## Ca2HfZrAs4 [P2/m], on the lattice of Ca2HfZrP4
HSE results
remark: without LO-TO splitting
highest zone-center phonon: 275 cm-1

## rhombohedral indium monoselenide, pressurized to 4.5 GPa
rev-vdW-DF2 results
remark: without LO-TO splitting
highest zone-center phonon: 237 cm-1
experiment: InSe (gamma (layered), R3m) at ambient pressure: highest zone-centre phonon = 227 cm⁻¹ (Raman)

## Ta2Pt [I4/mmm]
r²SCAN results
remark: without LO-TO splitting
highest zone-center phonon: 179 cm-1

## tetragonal MgAgSr2 [P4/mmm]
SG4 results
remark: without LO-TO splitting
highest zone-center phonon: 163 cm-1

## SrAcGaO4 [I4mm]
r²SCAN results
remark: without LO-TO splitting
highest zone-center phonon: 616 cm-1

## monoclinic ZrHfBr8 [P2]
HSE06+D3 results
remark: without LO-TO splitting
highest zone-center phonon: 285 cm-1

## hexagonal Ga2CuAuO4 [P-6m2], pressurized to 4 GPa
HSE results
remark: without LO-TO splitting
highest zone-center phonon: 770 cm-1

## hexagonal TeAsI [P63mc]
HSE06+D3 results
remark: without LO-TO splitting
highest zone-center phonon: 231 cm-1

## SnPb4S2Te3 [Cm]
GGA-PBEsol results
remark: without LO-TO splitting
highest zone-center phonon: 209 cm-1

## orthorhombic AlZr2SiGe [Imm2]
PET-OMat-S (machine-learned potential) results
remark: without LO-TO splitting
highest zone-center phonon: 382 cm-1

## tetragonal AlCu2Pd [P4/mmm]
PET-OMAD-S (machine-learned potential) results
remark: without LO-TO splitting
highest zone-center phonon: 276 cm-1

## monoclinic Sn4SrBaAs4 [P2/m], in the BaSrGe4As4 lattice
r²SCAN+rVV10 results
remark: without LO-TO splitting
highest zone-center phonon: 222 cm-1

## rhombohedral PbB2GeO6 [R-3]
optB88-vdW results
remark: without LO-TO splitting
highest zone-center phonon: 1187 cm-1

## In3Ga2P2Bi3 [C2]
r²SCAN results
remark: without LO-TO splitting
highest zone-center phonon: 323 cm-1

## triclinic PtBaSe6 [P-1]
GGA-PBEsol results
remark: without LO-TO splitting
highest zone-center phonon: 238 cm-1

## tetragonal AlIn4Sb5 [I-4m2]
r²SCAN results
remark: without LO-TO splitting
highest zone-center phonon: 306 cm-1